Computed values

- BaPt [No. 194]: WC incompressibility 67 GPa
- Co$_3$Al$_4$ [No. 139]: SevenNet-l3i5 (machine-learned potential) incompressibility 171 GPa
- Ti$_5$W [No. 191]: EAM (force field) incompressibility 133 GPa
- VFeCoGe [P4mm]: DFT-r2SCAN incompressibility 153 GPa
- Au$_6$InSb [No. 139]: DFT-r2SCAN incompressibility 114 GPa
- Zr3Ir2PdAl3 [P-62m]: PET-OMat-S (machine-learned potential) incompressibility 146 GPa
- Ga$_4$PBi$_3$ [No. 160]: PET-MAD-S 1.6 (machine-learned potential) incompressibility 47 GPa
- RbTlHg2Sb2 [P-3m1]: DFT-r2SCAN incompressibility 26 GPa
- Pt$_3$CuAl$_2$ [No. 156]: DFT-PBEsol incompressibility 190 GPa
- W$_3$Ir [No. 223]: SOGGA incompressibility 349 GPa
- Mo$_3$Cr$_5$ [No. 123]: MACE-MPA-0 (machine-learned potential) incompressibility 280 GPa
- BaAl$_2$Ga$_2$O$_7$ [No. 176], at p = 4.5 GPa: DFT-r2SCAN incompressibility 179 GPa
- Li4Ta3NbO12 [Im-3m]: SevenNet-0 (machine-learned potential) incompressibility 195 GPa
- MnCu$_5$Al [No. 123]: DFT-PBEsol (remark: not the ground state) incompressibility 124 GPa
- Pt3Tl2SeS [R3m]: DFT-r2SCAN (remark: doubtful: it relaxed to a cell whose proportions differ from the given one's by over 8%) incompressibility 32 GPa
- Sc3Co4Zn [R-3m]: PET-OMat-S (machine-learned potential) incompressibility 123 GPa
- CdHg$_3$BeSe$_5$ [No. 44]: PET-MAD-S 1.6 (machine-learned potential) incompressibility 52 GPa
- TiInBr6 [R-3]: DFT-HSE06 incompressibility 18 GPa
- IrMn [P4/mmm]: MACE-MPA-0 (machine-learned potential) incompressibility 169 GPa
- NbRu$_5$RhAl$_5$ [No. 119]: SevenNet-l3i5 (machine-learned potential) incompressibility 207 GPa
- B1 ZrC: MACE-MPA-0 (machine-learned potential) incompressibility 277 GPa [measured: bulk modulus = 214.2 GPa (NaCl type (B1), 298 K, porous sample, density 6.118 g/cm3)]
- Mn$_3$Ge [No. 221]: DFT-PBEsol incompressibility 217 GPa [measured: Mn3Ge (hexagonal kagome, antiferromagnetic, P63/mmc): bulk modulus = 65.9 GPa (single crystal, 300 K, resonant ultrasound spectroscopy)]
- Na$_2$Hg$_2$GeSn [No. 187]: SevenNet-l3i5 (machine-learned potential) (remark: doubtful: it relaxed to a cell whose proportions differ from the given one's by over 8%) incompressibility 34 GPa
- Ti$_3$Te$_2$Se [No. 155]: optPBE-vdW incompressibility 91 GPa
- Mn2CSb [P63/mmc]: DFT-r2SCAN incompressibility 107 GPa
- MnFe$_2$Co$_4$Pt$_2$ [No. 156]: PET-OMat-S (machine-learned potential) incompressibility 160 GPa
- InMn$_4$NiSe$_8$ [No. 216]: DFT-PBEsol incompressibility 51 GPa
- Cu2CdSnS2Se2 [Pc]: PET-MAD-S 1.6 (machine-learned potential) incompressibility 63 GPa
- La$_2$AgAuIn$_4$ [No. 38]: DFT-HSE06 incompressibility 68 GPa
- CO$_2$ [No. 136]: vdW-DF2 incompressibility 15 GPa [measured: CO2 (Pa-3): bulk modulus = 6.35 GPa (150 K, adiabatic)]
- CdGeCl$_6$ [No. 148], at the lattice parameters of CdSnCl$_6$: DFT-PBEsol incompressibility 17 GPa
- K$_2$TeCl$_4$I$_2$ [No. 87]: DFT-r2SCAN incompressibility 10 GPa